{"compound": "Ba2Ga2Al2Se3S5", "space_group": "P1", "method": "PBEsol", "effective mass of electrons [m_0]": 0.36}
{"compound": "ZrAuGa2", "space_group": "P4/mmm", "method": "PET-OMat-S (machine-learned potential)", "stiffness matrix element C44 [GPa]": 50.38, "VRH Poisson's ratio": 0.313, "isotropic aggregate VP [km s⁻¹]": 4.105, "transverse acoustic velocity vT in polycrystalline form [km s⁻¹]": 2.141, "Debye temperature derived from elastic moduli [K]": 273.0}
{"compound": "FeNi2Te4", "space_group": "C2/m", "method": "SevenNet-0 (machine-learned potential)", "ΔHf [eV atom⁻¹]": -0.2}
{"compound": "Bi3AlSe6", "space_group": "R3m", "method": "r2SCAN+D3(BJ)", "ΔHf [eV atom⁻¹]": -0.5}
{"compound": "Ni2AgAu", "space_group": "P2/m", "method": "r2SCAN", "crystallographic density Dx [g/cm^3]": 12.33, "mean nearest-neighbor separation [Å]": 2.676, "lattice parameter a [Å]": 4.608, "lattice parameter b [Å]": 2.745, "c [Å]": 4.808, "∠(a, c) of the conventional cell [degrees]": 110.8}
{"compound": "Ge3Si2", "space_group": "Imm2", "method": "GFN1-xTB (tight binding)", "remark": "without LO-TO splitting", "maximum zone-center phonon frequency (no LO-TO splitting) [cm^-1]": 426}
{"compound": "hexagonal trisodium antimonide", "system": "at 8 GPa", "method": "HSE06", "calculated band gap [eV]": 1.8, "experiment": "Na3Sb (α, P63/mmc) at ambient pressure: band gap 1.1 eV"}
{"compound": "Zr2BS", "space_group": "P63/mmc", "method": "r2SCAN", "phonon-limited basal-plane resistivity at 300 K [micro-ohm cm]": 20.10, "phonon-limited resistivity along the c axis at 300 K [micro-ohm cm]": 160.5, "electron-phonon coupling strength λ": 0.384, "electron mean free path at 300 K [nm]": 5.836}
{"compound": "In4Al3P6Sb", "space_group": "Cm", "system": "+1.5% shear strain between [001] and [010]", "method": "r2SCAN", "strain-induced change in total energy [meV/atom]": 0.799, "shear stress [GPa]": 0.698}
{"compound": "Mg3Zn2Se5", "space_group": "I-4m2", "system": "+3% uniaxial strain along [110]", "method": "LDA+U", "average volume per atom [Å³/atom]": 24}
{"compound": "Cs2MgH4", "space_group": "I4/mmm", "system": "+1.6% uniaxial strain along [100]", "method": "r2SCAN", "average volume per atom [Å³/atom]": 20, "experiment": "unstrained Cs2MgH4 (Pnma): volume 23.59 Å³/atom (diffraction)"}
{"compound": "AuGeAs", "space_group": "P3m1", "method": "PET-OMAD-S (machine-learned potential)", "stiffness matrix element C44 [GPa]": 56.54, "VRH Poisson's ratio": 0.371, "isotropic aggregate VP [km s⁻¹]": 3.619, "transverse acoustic velocity vT in polycrystalline form [km s⁻¹]": 1.641, "Debye temperature derived from elastic moduli [K]": 207.2}
{"compound": "Ag2SnF6", "space_group": "P-31m", "system": "on the lattice of Na2SnF6", "method": "PBEsol", "remark": "without LO-TO splitting", "maximum zone-center phonon frequency (no LO-TO splitting) [cm^-1]": 574}
{"compound": "LiAg", "space_group": "Fd-3m", "method": "HSE12", "calculated band gap [eV]": 0.0}
{"compound": "BeZnTe2", "space_group": "Cm", "method": "r2SCAN", "calculated band gap [eV]": 2.4}
{"compound": "Li2SrTe2", "space_group": "P-3m1", "method": "WC", "calculated smallest direct gap [eV]": 2.967}